{"formula": "sodium hexafluorophosphate", "sg": "R3", "xc": "DFT-r2SCAN", "average volume per atom [Å³/atom]": 12.4, "expt.": "NaPF6 (Fm-3m): volume = 13.79 Å³/atom (diffraction)"}
{"formula": "V3RbO6", "sg": "P-1", "xc": "r2SCAN+U", "average volume per atom [Å³/atom]": 15.1}
{"formula": "MgLi2SiSe4", "sg": "Pmn2_1", "xc": "DFT-HSE06", "computed minimum direct band gap [eV]": 3.54}
{"formula": "PtGdSi", "sg": "I4_1md", "xc": "DFT-r2SCAN", "exothermicity of the O2 uptake reaction [eV per molecule]": 10.27, "gravimetric O2 uptake in the first step [%]": 3.2}
{"formula": "LiV2O4", "sg": "Fd-3m", "xc": "r2SCAN+U", "average volume per atom [Å³/atom]": 10.0, "expt.": "volume = 10.00 Å³/atom (295 K, diffraction)"}
{"formula": "BiAgBa2", "sg": "Fm-3m", "xc": "DFT-HSE06", "computed minimum direct band gap [eV]": 0.81}
{"formula": "calcium thioaluminate", "sg": "I-4", "xc": "r2SCAN+rVV10", "mass per unit volume [g/cm3]": 2.34, "formation energy with respect to competing phases [meV atom⁻¹]": 54, "cohesive energy (E_coh) [eV atom⁻¹]": 4.73}
{"formula": "Pb2S6O10", "sg": "P1", "xc": "DFT-PBE", "mass per unit volume [g/cm3]": 3.67, "formation energy with respect to competing phases [meV atom⁻¹]": 41, "cohesive energy (E_coh) [eV atom⁻¹]": 4.17}